First-principles data

- NaB6C in Amm2, orthorhombic: r2SCAN volume 8.0 Å³ per atom
- C15 Fe2Yb, neutral Fe on the Yb site (Fe_Yb), supercell of 24 atoms: r2SCAN (remark: 4f moments left out) density of states within about 0.4 eV of the Fermi level 1.010 states/eV per atom, spin polarisation near the Fermi level -64.13 %, net spin moment of the cell 39.1 μB, largest spin moment on one atom 3.056 μB
- InCuAuPt in I-4m2, tetragonal, Fe replacing Pt (Fe_Pt), 1/8 substitution: r²SCAN+rVV10 density of states within about 0.4 eV of the Fermi level 0.332 states/eV per atom, spin polarisation near the Fermi level -7.49 %, largest spin moment on one atom 2.972 μB
- In3GaSbP2As in Cm, monoclinic: OFR2 (remark: doubtful: it includes the strain energy of another functional's geometry) energy of mixing from GaIn3P3As and GaIn3Sb3As in the Pm structure 28.26 meV/atom
- Ga3AlNi8Ti2Sc2 in Cm, monoclinic: PBEsol theoretical band gap 0.00 eV
- TiSrO3 in R-3, rhombohedral, (10-11) facet, film 13.3 angstroms in thickness: HSE06 theoretical smallest direct gap 4.765 eV [lab value: bulk TiSrO3 (Pm-3m): smallest direct gap 3.85 eV (spectroscopic ellipsometry at room temperature)]
- Ni5SiS2 in I4/mmm, tetragonal: SG4 theoretical band gap 0.00 eV
- Ta3MoAs4P4 in Cm, W substituting for Ta (next to 5 As, 3 P and 3 Ta), 1 in 9: r²SCAN+SOC density of states within about 0.4 eV of the Fermi level 0.335 states/eV per atom
- MoSTe in Pnma, orthorhombic, Br replacing S (Br_S), 1/8 substitution: HSE06+D3(BJ) (remark: doubtful: it includes the strain energy of another functional's geometry) substitution energy 1.78 eV
- Bi2Sn3PdSr3 in P-62m, hexagonal, (10-10) facet, film 7.1 angstroms in thickness: MACE-MPA-0 (machine-learned potential) surface energy 0.38 J/m²
- Mn2SrF6 in P-31m, trigonal, (10-11) facet, film 14.0 angstroms in thickness: HSE06 (remark: doubtful: the result may have an error that comes from the set-up or the analysis) largest spin moment on one atom 4.468 μB
- ZrNa2Cl6 in R-3, rhombohedral, two-dimensional (2D) nanosheet, 1 layer thick: r²SCAN+D3(BJ) mean distance to the nearest neighbour 2.549 Å, height between the outermost atoms 2.839 Å, lattice constant a 6.808 Å
- Al8N7P in Cm, monoclinic, neutral N vacancy defect (v_N) (site 6 of 7), supercell of 32 atoms: HSE06 theoretical gap between filled and empty levels 0.250 eV, net spin moment of the cell 1 μB, largest spin moment on one atom 0.090 μB
- Pd2Nb in Immm, orthorhombic, Zn replacing Pd (Zn_Pd), 1/18 substitution: r2SCAN lattice constant a 2.821 Å, lattice constant b 3.942 Å, lattice constant c 8.394 Å, mean distance from the doped site to its 12 nearest neighbours 2.796 Å, change in volume per atom -0.135 %
- Li3Cs2At5 in C2/m, monoclinic, (010) facet, film 9.6 angstroms in thickness: HSEsol (remark: doubtful: it includes the strain energy of another functional's geometry) surface energy 0.12 J/m²
- Ga3ZnCo4 in R-3m, rhombohedral, (10-10) facet, film 4.6 angstroms in thickness: HSE06 net magnetic moment 0.73 μB per atom